Calculated properties

Formula & Symmetry & System & Functional & Result & experiment \\
\hline
Co$_{2}$Cu & No. 139 & - & EAM (force field) & C$_{44}$ 94.48 GPa; ω$_{max}$(Γ) of the simulation cell 267.2 cm⁻¹; VRH Poisson's ratio 0.324; aggregate compressional wave velocity V$_{P}$ 5.167 km/s; v$_{t}$ (polycrystal) 2.639 km/s; Debye temperature from elastic constants 391.6 K & - \\
HfZr$_{6}$In & No. 187 & - & PET-OMat-S (machine-learned potential) & C$_{44}$ 30.53 GPa; VRH Poisson's ratio 0.342; aggregate compressional wave velocity V$_{P}$ 4.229 km/s; v$_{t}$ (polycrystal) 2.075 km/s; Debye temperature from elastic constants 244.0 K & - \\
HfTiRhAu3 & P4mm & 1 + 1 superlattice & PET-OMat-S (machine-learned potential) & C$_{44}$ 71.24 GPa; ω$_{max}$(Γ) of the simulation cell 208.8 cm⁻¹; VRH Poisson's ratio 0.384 & - \\
delta-AuSn & P63/mmc & - & PET-OMAD-S (machine-learned potential) & C$_{44}$ 26.37 GPa; VRH Poisson's ratio 0.362; aggregate compressional wave velocity V$_{P}$ 3.194 km/s; v$_{t}$ (polycrystal) 1.486 km/s; Debye temperature from elastic constants 176.5 K & Poisson's ratio = 0.3 (δ, polycrystal, resonance) \\
W$_{4}$Cr & No. 166 & - & MACE-MPA-0 (machine-learned potential) & C$_{44}$ 145.7 GPa; ω$_{max}$(Γ) of the simulation cell 257.0 cm⁻¹; VRH Poisson's ratio 0.319; aggregate compressional wave velocity V$_{P}$ 5.518 km/s; v$_{t}$ (polycrystal) 2.846 km/s; Debye temperature from elastic constants 382.5 K & - \\
Mn3Ni & P-6m2 & - & MEAM (force field) & C$_{44}$ 36.73 GPa; ω$_{max}$(Γ) of the simulation cell 243.0 cm⁻¹; VRH Poisson's ratio 0.356; aggregate compressional wave velocity V$_{P}$ 5.219 km/s; v$_{t}$ (polycrystal) 2.468 km/s; Debye temperature from elastic constants 360.2 K & - \\
NaLiPbGeBr$_{6}$ & No. 146 & - & PET-OMat-S (machine-learned potential) & C$_{44}$ 4.68 GPa; ω$_{max}$(Γ) of the simulation cell 227.8 cm⁻¹; VRH Poisson's ratio 0.221; aggregate compressional wave velocity V$_{P}$ 1.709 km/s; v$_{t}$ (polycrystal) 1.024 km/s; Debye temperature from elastic constants 105.6 K & - \\
TiAlB$_{4}$ & No. 191 & 1/1 superlattice & PET-MAD-S 1.6 (machine-learned potential) & C$_{44}$ 42.97 GPa; VRH Poisson's ratio 0.263 & - \\
CsRbKCu3AsP & R3m & 1 + 1 superlattice & MACE-MPA-0 (machine-learned potential) & C$_{44}$ 5.21 GPa; ω$_{max}$(Γ) of the simulation cell 352.1 cm⁻¹; VRH Poisson's ratio 0.308; aggregate compressional wave velocity V$_{P}$ 2.179 km/s; v$_{t}$ (polycrystal) 1.148 km/s; Debye temperature from elastic constants 124.3 K & - \\
Ti$_{2}$Co$_{4}$IrPt & No. 123 & 1/1 superlattice & PET-OMat-S (machine-learned potential) & C$_{44}$ 160.9 GPa; VRH Poisson's ratio 0.249; aggregate compressional wave velocity V$_{P}$ 5.555 km/s; v$_{t}$ (polycrystal) 3.210 km/s; Debye temperature from elastic constants 455.6 K & - \\
EuLiTeH & P4/nmm & - & SevenNet-0 (machine-learned potential) & C$_{44}$ 22.66 GPa; ω$_{max}$(Γ) of the simulation cell 800.8 cm⁻¹; VRH Poisson's ratio 0.299; aggregate compressional wave velocity V$_{P}$ 3.196 km/s; v$_{t}$ (polycrystal) 1.711 km/s; Debye temperature from elastic constants 208.0 K & - \\
zincite (ZnO) & - & - & optB86b-vdW & C$_{44}$ 35.03 GPa; VRH Poisson's ratio 0.370; aggregate compressional wave velocity V$_{P}$ 5.848 km/s; v$_{t}$ (polycrystal) 2.656 km/s; Debye temperature from elastic constants 388.4 K & C44 = 44 GPa (hexagonal), Poisson's ratio = 0.345 (isotropic average of measured elastic constants), longitudinal speed of sound = 6350 m/s, or 6.35 km/s, transverse speed of sound = 2945 m/s (single crystal, thickness shear mode), Debye temperature = 416 K (wurtzite, extrapolated to 0 K) \\
Ta$_{4}$Nb$_{2}$Mo$_{3}$W$_{3}$ & No. 166 & 1/1 superlattice & PET-OMAD-S (machine-learned potential) & C$_{44}$ 63.45 GPa; VRH Poisson's ratio 0.356; aggregate compressional wave velocity V$_{P}$ 4.754 km/s; v$_{t}$ (polycrystal) 2.247 km/s; Debye temperature from elastic constants 292.1 K & - \\
Ti$_{2}$Ta$_{2}$Ru$_{2}$Co$_{3}$Ni$_{3}$ & No. 160 & 1/1 superlattice & MACE-MPA-0 (machine-learned potential) & C$_{44}$ 72.15 GPa; VRH Poisson's ratio 0.343; aggregate compressional wave velocity V$_{P}$ 5.489 km/s; v$_{t}$ (polycrystal) 2.685 km/s; Debye temperature from elastic constants 377.9 K & - \\
ordered Mg$_{0.5}$Cd$_{0.5}$Sc$_{2}$O & No. 166 & 1/1 superlattice & SevenNet-l3i5 (machine-learned potential) & C$_{44}$ 50.28 GPa; VRH Poisson's ratio 0.323; aggregate compressional wave velocity V$_{P}$ 6.657 km/s; v$_{t}$ (polycrystal) 3.408 km/s; Debye temperature from elastic constants 441.4 K & - \\
NbFe2Pt & P4/mmm & - & PET-OMat-S (machine-learned potential) & C$_{44}$ 118.4 GPa; ω$_{max}$(Γ) of the simulation cell 231.6 cm⁻¹; VRH Poisson's ratio 0.195; aggregate compressional wave velocity V$_{P}$ 4.102 km/s; v$_{t}$ (polycrystal) 2.525 km/s; Debye temperature from elastic constants 344.5 K & - \\
TaCo2Al & Fm-3m & - & PBEsol & C$_{44}$ 133.6 GPa; highest spin magnetic moment among all atomic sites 0.998 μ_B; VRH Poisson's ratio 0.289; aggregate compressional wave velocity V$_{P}$ 5.843 km/s; v$_{t}$ (polycrystal) 3.183 km/s; Debye temperature from elastic constants 452.3 K & ordered moment = 0.75 μB (for Co) \\
Ti2RhAu3 & P4mm & - & PET-OMat-S (machine-learned potential) & C$_{44}$ 72.17 GPa; ω$_{max}$(Γ) of the simulation cell 250.4 cm⁻¹; VRH Poisson's ratio 0.401 & - \\
MoPdCo$_{2}$Ge$_{2}$ & No. 99 & - & PET-OMat-S (machine-learned potential) & C$_{44}$ 46.24 GPa; ω$_{max}$(Γ) of the simulation cell 294.4 cm⁻¹; VRH Poisson's ratio 0.350; aggregate compressional wave velocity V$_{P}$ 5.183 km/s; v$_{t}$ (polycrystal) 2.487 km/s; Debye temperature from elastic constants 346.7 K & - \\
Ca2MgBeSb2H2 & P3m1 & 1 + 1 superlattice & PET-MAD-S 1.6 (machine-learned potential) & C$_{44}$ 30.00 GPa; VRH Poisson's ratio 0.252; aggregate compressional wave velocity V$_{P}$ 4.591 km/s; v$_{t}$ (polycrystal) 2.644 km/s; Debye temperature from elastic constants 323.2 K & - \\
Al2PBi & R-3m & - & SevenNet-l3i5 (machine-learned potential) & C$_{44}$ 24.06 GPa; ω$_{max}$(Γ) of the simulation cell 276.8 cm⁻¹; VRH Poisson's ratio 0.336; aggregate compressional wave velocity V$_{P}$ 4.183 km/s; v$_{t}$ (polycrystal) 2.081 km/s; Debye temperature from elastic constants 250.4 K & - \\
SrPt$_{2}$Ge & No. 166 & - & PET-OMat-S (machine-learned potential) & C$_{44}$ 17.34 GPa; ω$_{max}$(Γ) of the simulation cell 194.1 cm⁻¹; VRH Poisson's ratio 0.338; aggregate compressional wave velocity V$_{P}$ 3.348 km/s; v$_{t}$ (polycrystal) 1.657 km/s; Debye temperature from elastic constants 196.1 K & - \\
MnCu$_{4}$ZnAl$_{2}$ & No. 123 & - & PET-OMat-S (machine-learned potential) & C$_{44}$ 89.74 GPa; VRH Poisson's ratio 0.358; aggregate compressional wave velocity V$_{P}$ 5.000 km/s; v$_{t}$ (polycrystal) 2.354 km/s; Debye temperature from elastic constants 335.2 K & - \\
Ca$_{6}$Sn$_{2}$O & No. 164 & - & PBEsol & C$_{44}$ 20.38 GPa; VRH Poisson's ratio 0.218; aggregate compressional wave velocity V$_{P}$ 4.708 km/s; v$_{t}$ (polycrystal) 2.828 km/s; Debye temperature from elastic constants 316.0 K & - \\